Q: What does rVV10 give for ZrSi2 [Cmcm]?
A: The incompressibility is 120 GPa.

Task: estimate the r²SCAN0, Reuss's bound, as under hydrostatic pressure result for tetragonal CsPb2Br5.
Answer: incompressibility 12 GPa
In experiments on it, the bulk modulus is 11.5 GPa (tetragonal layered, high-pressure diffraction).

Q: What does optB88-vdW, Reuss's bound, as under hydrostatic pressure give for BaV2O6·H2O [P2_12_12_1, orthorhombic]?
A: The incompressibility is 33 GPa.

Task: estimate the optB88-vdW result for hcp magnesium metal [P6_3/mmc, hexagonal].
Answer: incompressibility 35 GPa
Experimentally, it has a bulk modulus of 35.4 GPa (300 K).

Task: estimate the BLYP result for rock-salt rubidium chloride [Fm-3m, cubic].
Answer: incompressibility 13 GPa
In experiments on RbCl (Fm-3m), the bulk modulus is 15.6 GPa (NaCl structure, 298 K, adiabatic).

Task: estimate the r²SCANh result for cubic indium sesquioxide.
Answer: incompressibility 177 GPa
When it is measured, the bulk modulus is 178.9 GPa (cubic).

Task: estimate the HSEsol result for zircon-type yttrium chromate(V).
Answer: incompressibility 144 GPa
In experiments on it, the bulk modulus is 136 GPa (zircon, powder, 300 K, high-pressure XRD).

Q: What does optB88-vdW give for barium chromate(VI) [Pnma, orthorhombic]?
A: The incompressibility is 55 GPa.
Experimentally, BaCrO4 (Pnma) has a bulk modulus of 53.3 GPa (powder, synchrotron X-ray diffraction in a diamond-anvil cell with helium).

Q: What does B3LYP give for bismuth zinc oxyborate [Pba2, orthorhombic]?
A: The incompressibility is 87 GPa.

Q: What does vdW-DF3-opt2 give for CeVO4 [I41/amd]?
A: The incompressibility is 118 GPa.
Experimentally, CeVO4 (I41/amd) has a bulk modulus of 112 GPa (powder, high-pressure XRD).

Task: estimate the MS2 result for cubic zinc(II) sulfide.
Answer: incompressibility 80 GPa
When it is measured, the bulk modulus is 77 GPa (zincblende, low-temperature limit).

Q: What does rVV10 give for Ca3Ga3TaSi2O14 [P321]?
A: The incompressibility is 106 GPa.

Task: estimate the AM05, under hydrostatic pressure result for Mn3O4 [I41/amd].
Answer: incompressibility 120 GPa
When it is measured, the bulk modulus is 137.4 GPa.

Q: What does r²SCAN+D4 give for B2 MgAg?
A: The incompressibility is 73 GPa.
Experiment gives MgAg (Pm-3m) a bulk modulus of 66 GPa.

Q: What does RPBE give for Ag [Fm-3m]?
A: The incompressibility is 74 GPa.
As measured, Ag (Fm-3m) has a bulk modulus of 103.6 GPa (single crystal, from (C11+2C12)/3, ultrasonic).

Q: What does AM05 give for bcc vanadium metal?
A: The incompressibility is 197 GPa.
Experimentally, V (Im-3m) has a bulk modulus of 161.9 GPa (isothermal).

Q: What does r²SCAN, Reuss's bound at 300 K give for perovskite NaOsO3?
A: The incompressibility is 161 GPa.
Experimentally, NaOsO3 (Pnma) has a bulk modulus of 152 GPa (orthorhombic perovskite, synchrotron XRD compression to 41 GPa).

Task: estimate the LAK result for Ni3Sn4 [C2/m, monoclinic].
Answer: incompressibility 94 GPa

Q: What does revPBE+D3, Reuss's bound, as under hydrostatic pressure give for titanite (calcium titanosilicate) [C2/c, monoclinic]?
A: The incompressibility is 124 GPa.
Measurements on it find a bulk modulus of 131.4 GPa (titanite A2/a, isothermal, high-pressure A2/a phase, fit to data above 3.6 GPa, K' fixed at 4, high-pressure X-ray diffraction).

Task: estimate the BEEF-vdW result for Ti2AlC MAX phase [P6_3/mmc, hexagonal].
Answer: incompressibility 140 GPa
In experiments on it, the bulk modulus is 144 GPa (MAX phase).

Task: estimate the AM05 result for chromium aluminium carbide MAX phase.
Answer: incompressibility 205 GPa
When Cr2AlC (P63/mmc) is measured, the bulk modulus is 138 GPa (sound velocities).

Q: What does PET-MAD, Reuss's bound at 300 K, on a structure that the potential relaxed and DFT didn't give for diamond cubic elemental silicon?
A: The incompressibility is 85 GPa.
When it is measured, the bulk modulus is 98.8 GPa (300 K).

Task: estimate the PBE0 result for Y3Ga5O12 [Ia-3d].
Answer: incompressibility 174 GPa
In experiments on Y3Ga5O12 (Ia-3d), the bulk modulus is 175 GPa (garnet, single crystal, from measured elastic constants, Brillouin scattering).

Q: What does PBEsol, Reuss's bound at 300 K, on the crystal relaxed again in that give for wolframite-type manganese(II) tungstate?
A: The incompressibility is 126 GPa.
In experiments on it, the bulk modulus is 131 GPa (single crystal, high-pressure single-crystal diffraction of Macavei and Schulz).

Task: estimate the revPBE result for YAB (yttrium aluminum borate).
Answer: incompressibility 176 GPa

Task: estimate the rev-vdW-DF2 result for beryllium telluride [F-43m, cubic].
Answer: incompressibility 58 GPa
In the lab, it shows a bulk modulus of 66.8 GPa (zinc blende (B3), powder, 300 K).

Task: estimate the r²SCAN+D3 result for gadolinium hexaboride [Pm-3m, cubic].
Answer: incompressibility 182 GPa
Measurements on GdB6 (Pm-3m) find a bulk modulus of 190 GPa (single crystal, 298 K, X-ray compression).

Task: estimate the rVV10 result for aluminum oxide hydroxide [Pmn2_1, orthorhombic].
Answer: incompressibility 154 GPa
In the lab, it shows a bulk modulus of 162.9 GPa (single crystal, Brillouin scattering).

Q: What does RPA give for karrooite (MgTi2O5) [Cmcm] (on the r2SCAN structure)?
A: The incompressibility is 183 GPa.
When it is measured, the bulk modulus is 165 GPa (karrooite, pseudobrookite type, ordered cations, isothermal, K' fixed at 4, high-pressure X-ray diffraction).

Q: What does RPBE give for cubic barium tin oxide?
A: The incompressibility is 121 GPa.
When BaSnO3 (Pm-3m) is measured, the bulk modulus is 145.8 GPa (polycrystal, 95% dense, ultrasonic pulse-echo).

Task: estimate the PBEsol, Reuss's bound at 300 K, on the crystal relaxed again in that result for ZrSiO4 [I41/amd].
Answer: incompressibility 211 GPa
Measurements on ZrSiO4 (I41/amd) find a bulk modulus of 229.3 GPa (single crystal, 295 K, Voigt-Reuss-Hill average of measured adiabatic elastic constants).

Q: What does r²SCAN, under hydrostatic pressure give for chalcopyrite-type ZGP?
A: The incompressibility is 84 GPa.
As measured, it has a bulk modulus of 79 GPa (energy-dispersive x-ray diffraction in a diamond anvil cell).